DFT results

KTiO(OH)3 (No. 148) by DFT-HSE06 => net magnetic moment μ 0.00 μ_B/atom
As2Se3 (No. 18) by DFT-HSE06 => calculated lowest direct bandgap 1.94 eV, calculated SOC-corrected band gap 1.72 eV; vs expt.: As2Se3 (P21/c): band gap = 1.99 eV (an indirect gap, at 10 K, by electroabsorption, on a single crystal); As2Se3 (phase not stated): smallest direct gap = 2.0 eV (single crystal, 300 K, optical absorption)
CuAu2Zn2Ga (P-3m1) by DFT-r2SCAN => mass density 12.13 g/cm3, E_hull (compound itself excluded from the hull) 81 meV per atom, cohesive energy of the solid 2.87 eV atom⁻¹, total density of states (TDOS) at E_F 0.22 per eV per atom
Mg9Ni4Cu5Sb9 (No. 119) by r²SCAN+rVV10 => G-modulus 53 GPa, Young's modulus E 132 GPa
Y2CoOs3Si4 (No. 134) by DFT-r2SCAN => cell volume per atom 16.2 Å³/atom
Sr3YAlNb4SiO14 (No. 4) by SCAN => mass density 5.30 g/cm3
ordered CaSe0.5S0.5 (No. 166) by r²SCAN+rVV10 => K_0 58 GPa
Sr3InN3 (No. 176) by DFT-r2SCAN => E_f -0.60 eV atom⁻¹